Crystal & Symmetry & System & Theory & Remark & Theoretical energy gap [eV] & observed \\
\hline
PaMoO$_4$ & I4$_1$md, #109 & - & DFT (r2SCAN) & - & 0.94 & - \\
Ba$_2$V$_3$(PF$_6$)F$_{18}$ & P1, #1 & - & GW (G0W0 from r2SCAN) & - & 7.28 & - \\
molybdenum monosulfide & P6$_3$/m, #176 & - & r2SCAN+rVV10 & - & 0.00 & - \\
LiCuMg3Se4 & P-43m & no spin & DFT (r2SCAN) & - & 2.50 & - \\
Be$_8$SiB$_4$ & R3m, #160 & - & hybrid DFT (HSE06) & - & 0.11 & - \\
bismuth oxide & P6$_2$, #171 & - & DFT (r2SCAN) & - & 2.56 & Bi2O3 (α, monoclinic, P21/c): band gap = 2.8 eV \\
AuSnO(BO$_3$) & P$\bar{1}$, #2 & - & r2SCAN+rVV10 & - & 0.00 & - \\
In$_4$C & P$\bar{1}$, #2 & - & DFT (r2SCAN) & - & 0.00 & - \\
BaMgGeTe$_4$ & I$\bar{4}$, #82 & - & r2SCAN+rVV10 & - & 0.46 & - \\
Ba$_3$Mn$_2$Ni$_4$As$_6$ & I4/mmm, #139 & - & DFT (r2SCAN) & - & 0.00 & - \\
RbCr$_3$O$_8$ & P$\bar{3}$, #147 & - & hybrid DFT (HSE06) & - & 2.94 & - \\
CoSnWO$_6$ & P$\bar{1}$, #2 & - & r2SCAN+U+rVV10 & - & 2.51 & - \\
B4CN4 & P3m1 & - & hybrid DFT (HSE06) & - & 2.75 & - \\
K$_2$HgZnH$_4$ & I$\bar{4}$2m, #121 & - & hybrid DFT (HSE06) & - & 3.79 & - \\
MnP-type iron arsenide & - & - & r2SCAN+rVV10 & - & 0.00 & band gap = 0 eV (metallic, no gap) \\
NbO-type rhenium mononitride & - & - & hybrid DFT (HSE06) & - & 0.00 & - \\
chalcopyrite lithium gallium telluride & - & - & DD-RSH-CAM with spin-orbit coupling & - & 2.70 & band gap = 2.31 eV (chalcopyrite) \\
Rb$_2$Au$_3$In & Pmma, #51 & - & hybrid DFT (HSE06) & - & 0.00 & - \\
barium zirconium borate & R$\bar{3}$, #148 & - & hybrid DFT (HSE06) & - & 6.06 & - \\
Sc$_7$N & P2$_1$, #4 & - & DFT (r2SCAN) & - & 0.00 & - \\
BaCu$_3$SbO$_5$ & P4/nmm, #129 & - & DFT (r2SCAN) & - & 0.20 & - \\
RhZn3As3 & P1 & - & r2SCAN+rVV10 & - & 0.00 & - \\
LaPd$_7$Si$_2$ & P2$_1$/m, #11 & spin-unpolarized & DFT (r2SCAN) & - & 0.00 & - \\
δ-Ni$_2$Al$_3$ & P$\bar{3}$m1, #164 & - & DFT (r2SCAN) & - & 0.00 & - \\
AlGe$_2$MoN$_5$ & Cmc2$_1$, #36 & - & DFT (r2SCAN) & - & 1.01 & - \\
MnTi$_2$O$_4$ & P4$_1$, #76 & - & r2SCAN+U & - & 1.17 & - \\
TeSeO6 & R-3 & - & r2SCAN+rVV10 & - & 1.61 & - \\
SrNdMnRuO6 & P21 & - & r2SCAN+U & 4f levels left out & 0.00 & - \\
Ca$_2$WAl & P2/m, #10 & - & DFT (r2SCAN) & - & 0.00 & - \\
aluminum sulfide & I$\bar{4}$2d, #122 & start: HSE06 & GW (G0W0 from HSE06) & - & 6.76 & Al2S3 (α, P61): band gap = 4.1 eV (300 K) \\
Mg$_3$MoO$_6$ & R3, #146 & - & DFT (r2SCAN) & - & 2.82 & - \\
dry ice (carbon dioxide) & - & - & hybrid DFT (HSE06) & - & 8.73 & - \\